Simulation summary

Calculations on a nanosheet of CdSiSeTe2 (R3m) (1L nanosheet) with rev-vdW-DF2 (remark: doubtful) yield an electron work function of 4.8 eV.
Calculations on a nanosheet of HfSTe (P3m1) (N = 3 layers) with r2SCAN (remark: doubtful) yield an electron work function of 4.8 eV.
Calculations on the (100) surface of Ti3CN2 (C2/m) (9.0 Å film) with r2SCAN yield an electron work function of 3.6 eV.
With PBE, we obtain for the (100) face of Nb2TiHf3N6 (C2/m) (t_film = 13.4 Å) an electron work function of 2.6 eV.
Calculations on the (010) face of TiWO4 (Cmmm) (t_film = 10.3 Å) with optB88-vdW yield an electron work function of 4.9 eV.
With r²SCAN+D3(BJ), we obtain for a sheet of YBr (P-3m1) (1 layer) an electron work function of 4.5 eV.
With PBEsol+D3(BJ), we obtain for the (111) face of Cu (t_film = 4.1 Å) an electron work function of 4.9 eV. As measured, the (111) surface of Cu (Fm-3m) has a work function of 4.9 eV (fcc, (111) face, STM local work function spectroscopy).
With r2SCAN, we obtain for the (11-20) face of Nb2Ta2C3 (R3m) (t_film = 7.8 Å) an electron work function of 3.8 eV.
Calculations on the (11-20) face of δ-WN (t_film = 8.6 Å) with PBE yield an electron work function of 4.5 eV. As measured, WN (phase not stated) has a work function of 5 eV.
With optB88-vdW, we obtain for the (100) face of orthorhombic RuB2 (t_film = 5.7 Å) an electron work function of 5.3 eV.
Calculations on the (010) surface of CaSb2 (P21/m) (10.7 Å film) with PBE yield an electron work function of 4.0 eV.
Calculations on the (11-20) face of GeSi3C3Sn (P3m1) (t_film = 5.1 Å) with PBE yield an electron work function of 4.5 eV.
With WC, we obtain for substitutional bismuth on the selenium site (site 3 of 5) in a sheet of Sn3SSe5 (1/15 substitution) (remark: doubtful) an electron work function of 5.0 eV.
With PBE, we obtain for the (100) face of SnNi2Sc2 (P4/mbm) (t_film = 3.6 Å) an electron work function of 3.3 eV.
With rSCAN, we obtain for the (100) surface of HfTiSi2 (Pmn21) (7.4 Å film) an electron work function of 3.8 eV.
Calculations on the (11-20) face of AlAg (R-3m) (t_film = 7.3 Å) with PBEsol yield an electron work function of 4.4 eV.
Calculations on a (11-20) film of Al (about 10 Å thick, with Sc for the outermost Al) with PBE yield an electron work function of 3.4 eV.
With PBEsol, we obtain for a (001) film of CdO (about 7 Å thick, with Mn for the outermost Cd) an electron work function of 3.9 eV.
Calculations on the (110) face of B1 CdS (t_film = 9.5 Å) with PBEsol yield an electron work function of 5.0 eV. Experimentally, CdS (P63mc) has a work function of 4.7 eV.
Calculations on a nanosheet of WNbSe4 (Cm) (1L nanosheet) with LDA yield an electron work function of 5.6 eV.
With PBE, we obtain for the (0001) face of trigonal Te (P3221) (t_film = 7.9 Å) an electron work function of 4.9 eV. Experimentally, Te (hexagonal, P3121) has a work function of 4.95 eV.
Calculations on the (010) face of PtGe2 (Pnnm) (t_film = 9.3 Å) with PBEsol yield an electron work function of 4.7 eV.
With PBEsol, we obtain for the (111) face of W (t_film = 10.0 Å) an electron work function of 4.3 eV. As measured, it has a work function of 4.35 eV (single crystal, (111) face).
Calculations on the (111) face of Al3Cu (Pm-3m) (t_film = 9.1 Å) with PBE yield an electron work function of 4.1 eV.
With r2SCAN, we obtain for the (100) surface of Be3Ni (I4/mmm) (6.3 Å film) an electron work function of 4.7 eV.
Calculations on the (100) face of ordered Ta0.5Nb0.5Se4 (P422) (t_film = 17.7 Å) with PBEsol yield an electron work function of 5.3 eV.
Calculations on a film, in (110) orientation, of TiCo (roughly 8 angstroms thick) with revPBE yield an electron work function of 4.0 eV.
With PBE, we obtain for a (110) film of RuNi (about 9 Å thick ({100} on the underlying cubic axes), with Fe for the outermost Ru) an electron work function of 4.5 eV.
With BLYP, we obtain for the (0001) face of TaGe2 (P6222) (t_film = 6.7 Å) an electron work function of 4.0 eV.
Calculations on the (110) face of Heusler AlCo2V (t_film = 6.0 Å) with PBEsol yield an electron work function of 4.8 eV.
Calculations on the (010) face of marcasite-type CuSe2 (t_film = 6.1 Å) with PBEsol yield an electron work function of 5.2 eV.
Calculations on a film, in (100) orientation, of Ta6C5Si (around 10 Å thick, {110} surface in the parent cubic setting, substitutional Nb on the outermost Ta sites) with PBEsol yield an electron work function of 3.8 eV.